Simulation summary

AlZnTi in P6₃/mmc, No. 194, under uniaxial strain of +1% in the [1-100] direction; DFT-PBEsol; energy difference ΔE with respect to the unstrained lattice 0.929 meV per atom; uniaxial tensile stress (negative in compression) 1.962 GPa
PtNbHfS₆ in P3m1, No. 156; vdW-DF-cx; mean density of states in a window of roughly ±0.2 eV centred on EF 0.275 states/eV per atom
C5H10N2O5 in C2/c; r2SCAN+D3(BJ); effective mass of electrons 6.17 m_e
Sn₇S₂Se₂Te₃ in C2/m, No. 12, under uniaxial strain of -1.5% in the [100] direction; DFT-PBEsol; energy difference ΔE with respect to the unstrained lattice 1.955 meV per atom; uniaxial tensile stress (negative in compression) -1.524 GPa
Pb2CdSnTe4 in Cmmm; PET-OMat-S (machine-learned potential); volume 33.3 Å³ per atom
Cd₃PdPt₂LaCa₂ in Amm2, No. 38; DFT-PBEsol; heat of formation -0.72 eV/atom
BaAg2Ge2 in I4/mmm, +0.8% uniaxial strain along [100]; SevenNet-l3i5 (machine-learned potential); volume 23.8 Å³ per atom; vs experimental value: unstrained BaAg2Ge2 (I4/mmm): volume = 22.42 Å³/atom (diffraction)
Ca₃SiO in Imma, No. 74, under uniaxial strain of -0.5% in the [010] direction; hybrid DFT (HSE06); computed minimum direct band gap 0.576 eV; energy difference ΔE with respect to the unstrained lattice 0.234 meV per atom; uniaxial tensile stress (negative in compression) -0.623 GPa; vs experimental value: unstrained Ca3SiO (Imma): band gap = 0.87 eV (powder, diffuse reflectance)
Ga₆InN₄As₃ in R3m, No. 160, under biaxial strain of +1% in the (0001) plane; rev-vdW-DF2; mean density of states in a window of roughly ±0.4 eV centred on EF 0.108 states/eV per atom
Cs3ReH6 in Fm-3m; SCAN+rVV10; mean density of states in a window of roughly ±0.2 eV centred on EF 0.617 states/eV per atom; spin polarization P close to the Fermi level -100 %; highest spin magnetic moment among all atomic sites 1.898 μB
Ta4W5 in C2/m, on the lattice of V4W5; DFT (r2SCAN); mean density of states in a window of roughly ±0.2 eV centred on EF 0.437 states/eV per atom
CdK₄AsP in R3m, No. 160; DFT-PBEsol; heat of formation -0.37 eV/atom
GaAlLi₂K₄P₄ in I222, No. 23, under biaxial strain of -1.5% in the (001) plane; DFT-PBEsol; energy difference ΔE with respect to the unstrained lattice 2.219 meV per atom; avg. in-plane stress (+ = tension) -1.023 GPa
HCl in Pnma, No. 62, at p = 3 GPa; r2SCAN+D3(BJ); reciprocal of the direction-averaged inverse hole effective mass 1.137 m_e
Pb₄S₃Te in C2/c, No. 15; MVS; computed VBM–CBM gap 0.56 eV
Sr₃AsClBr₂ in P4/mmm, No. 123, under biaxial strain of +0.5% in the (001) plane; hybrid DFT (HSE06); computed minimum direct band gap 2.342 eV; reciprocal of the direction-averaged inverse hole effective mass 0.411 m_e; energy difference ΔE with respect to the unstrained lattice 0.342 meV per atom; avg. in-plane stress (+ = tension) 0.415 GPa
monoclinic AlNbO4 in C2/m, +1.5% uniaxial strain along [010]; r2SCAN+D3(BJ); volume 11.8 Å³ per atom
PbCu₂SrSb₂ in P-3m1, No. 164; r2SCAN+SOC; heat of formation -0.36 eV/atom
Cu3Au-type Pt₃V, under biaxial strain of +1% in the (001) plane; r2SCAN-L; total magnetic moment per atom 0.32 μB per atom; vs experimental value: unstrained Pt3V (Cu3Au type, Pm-3m): saturation moment per atom = 0.0253 μB (atomically ordered)
ZrPbAl₂O₆ in R3, No. 146, R3 atomic arrangement with 50% mixed pairs; DFT (r2SCAN); heat of formation -2.85 eV/atom
InCo₂Zr in Fm-3m, No. 225; PET-OMat-S (machine-learned potential); Hill-averaged shear modulus GH 73.32 GPa; isotropic Young's modulus in the Voigt–Reuss–Hill (VRH) scheme 187.3 GPa; elastic modulus C11 225.5 GPa; elastic modulus C12 97.69 GPa; elastic modulus C44 80.35 GPa; polycrystalline Poisson's ratio ν (Hill average) 0.278
Mg4Ta2Pd3Pt3 in P4/mmm; rev-vdW-DF2; heat of formation -0.68 eV/atom
Co₂SbO₆ in P-31m, No. 162; DFT (r2SCAN); computed VBM–CBM gap 0.00 eV
SO₂ in Aea2, No. 41; GLLB-SC; computed minimum direct band gap 5.353 eV